Relaxed structures from a DFT study of B on Y's site in Y2O3 (Ia-3)

They can include metastable forms and reference structures, such as a clean host or a free molecule. Learned potentials proposed many of the starting structures, and made any amorphous part.

A periodic cell (BO48Y31, charge +2), relaxed in r2SCAN with forces of up to 0.25 eV/Å left:
80
Lattice="0 0 -10.6087 0 10.6087 0 10.6087 0 0" pbc="T T T"
Y 2.652 2.994 -10.55
Y 5.307 10.583 -10.587
O 3.827 1.377 -9.55
O 6.776 3.944 -9.557
O 9.768 1.538 -9.534
O 1.48 6.733 -9.512
O 9.217 9.162 -9.544
O 0.051 9.587 -9.458
O 6.346 6.828 -9.25
O 1.071 3.871 -9.226
O 9.206 6.273 -9.153
O 4.079 9.137 -9.195
O 6.753 1.059 -9.102
O 3.925 4.246 -9.12
Y 5.329 2.664 -8.292
Y 10.52 7.767 -8.216
Y 8.376 10.581 -7.973
Y 3.091 0.075 -7.857
Y 2.343 5.313 -7.936
Y 7.596 5.304 -7.941
Y 0.07 2.675 -7.646
Y 5.306 7.963 -7.617
O 1.407 1.004 -6.816
O 9.258 4.252 -6.833
O 3.955 6.355 -6.792
O 6.732 9.588 -6.829
O 4.291 1.472 -6.671
O 6.36 3.804 -6.685
O 9.57 9.085 -6.652
O 1.08 6.759 -6.648
O 9.165 1.385 -6.472
O 1.512 3.877 -6.356
O 6.802 6.7 -6.355
O 3.867 9.248 -6.318
Y 2.677 2.288 -5.252
Y 7.97 2.971 -5.341
Y 0.023 5.279 -5.302
Y 5.328 5.301 -5.297
Y 2.689 7.601 -5.29
Y 7.972 8.293 -5.288
Y 0.008 10.59 -5.313
Y 5.369 10.597 -5.253
O 3.834 3.902 -4.259
O 9.121 6.654 -4.297
O 1.522 9.25 -4.327
O 6.887 1.347 -4.219
O 9.569 3.778 -3.953
O 4.295 6.791 -3.913
O 6.411 9.133 -3.87
O 3.945 1.01 -3.789
O 1.072 1.466 -3.843
O 6.698 4.227 -3.83
O 1.407 6.307 -3.823
O 9.271 9.593 -3.788
Y 5.33 2.625 -2.989
Y 0.028 7.928 -3.005
Y 3.026 5.285 -2.667
Y 8.294 5.298 -2.693
Y 2.273 10.503 -2.647
Y 7.685 10.561 -2.588
Y 0.004 2.72 -2.359
Y 5.325 7.961 -2.306
O 1.276 8.904 -1.561
O 1.407 4.198 -1.514
O 6.695 6.338 -1.498
O 3.982 9.592 -1.482
O 6.399 1.466 -1.366
O 4.272 3.773 -1.36
O 9.573 6.757 -1.408
O 9.397 1.014 -1.232
O 9.119 3.911 -1.079
O 3.818 6.673 -1.044
O 6.828 9.217 -0.983
O 1.043 1.399 -0.568
B 10.338 1.163 -0.162
Y 7.974 7.555 -0.058
Y 2.639 8.228 -0.094
Y 7.869 2.371 -0.001
Y 0.017 5.302 -0.033
Y 5.295 5.307 0

A periodic cell (BO48Y31, charge +3, atomic moments summing to 0.9 μB), relaxed in r2SCAN with forces of up to 0.44 eV/Å left:
80
Lattice="0 0 -10.6087 0 10.6087 0 10.6087 0 0" pbc="T T T"
Y 2.695 3.005 -10.598
Y 0.022 5.293 -10.599
Y 2.736 8.278 -10.557
Y 8.016 2.254 -10.535
B 10.341 10.385 -9.827
O 3.861 1.381 -9.576
O 6.875 3.889 -9.575
O 1.505 6.736 -9.555
O 9.26 9.349 -9.624
O 1.033 9.785 -9.453
O 9.876 1.056 -9.275
O 1.041 3.807 -9.244
O 6.368 6.824 -9.247
O 4.182 9.108 -9.226
O 6.749 1.027 -9.111
O 3.97 4.273 -9.108
O 9.242 6.405 -9.126
Y 5.334 2.662 -8.298
Y 0.003 7.921 -8.295
Y 2.971 0.062 -7.982
Y 2.333 5.298 -7.956
Y 7.636 5.307 -7.956
Y 8.285 10.558 -7.881
Y 0.06 2.586 -7.653
Y 5.279 7.921 -7.607
O 9.262 4.206 -6.857
O 1.386 0.99 -6.793
O 3.917 6.343 -6.771
O 6.662 9.524 -6.801
O 4.247 1.467 -6.732
O 6.371 3.802 -6.687
O 1.052 6.797 -6.687
O 9.561 9.08 -6.684
O 9.13 1.35 -6.388
O 1.501 3.882 -6.4
O 6.786 6.667 -6.364
O 3.75 9.25 -6.368
Y 2.682 2.329 -5.336
Y 7.983 2.979 -5.326
Y 0.02 5.244 -5.349
Y 5.318 5.286 -5.307
Y 2.657 7.606 -5.279
Y 7.922 8.259 -5.33
Y 0.007 10.595 -5.288
Y 5.298 10.6 -5.344
O 6.822 1.346 -4.278
O 3.84 3.908 -4.256
O 9.117 6.644 -4.278
O 1.465 9.195 -4.074
O 1.062 1.502 -3.979
O 9.6 3.78 -3.93
O 4.266 6.787 -3.914
O 6.33 9.11 -3.924
O 3.976 1.057 -3.834
O 6.721 4.247 -3.814
O 1.37 6.305 -3.832
O 9.205 9.535 -3.822
Y 10.514 7.841 -3.116
Y 5.359 2.668 -2.995
Y 2.409 0.11 -2.732
Y 3.027 5.29 -2.66
Y 7.568 10.526 -2.718
Y 8.32 5.235 -2.646
Y 0.126 2.696 -2.315
Y 5.293 7.928 -2.303
O 1.401 4.295 -1.491
O 6.74 6.358 -1.49
O 3.815 9.533 -1.462
O 6.517 1.497 -1.366
O 4.309 3.807 -1.376
O 9.643 6.832 -1.378
O 9.423 0.798 -1.346
O 1.682 1.474 -1.215
O 9.175 3.817 -1.042
O 3.825 6.692 -1.004
O 6.764 9.229 -1.043
O 10.392 10.541 -0.836
Y 5.321 0.024 -0.003
Y 5.355 5.288 -0.001
Y 7.971 7.637 -0.027
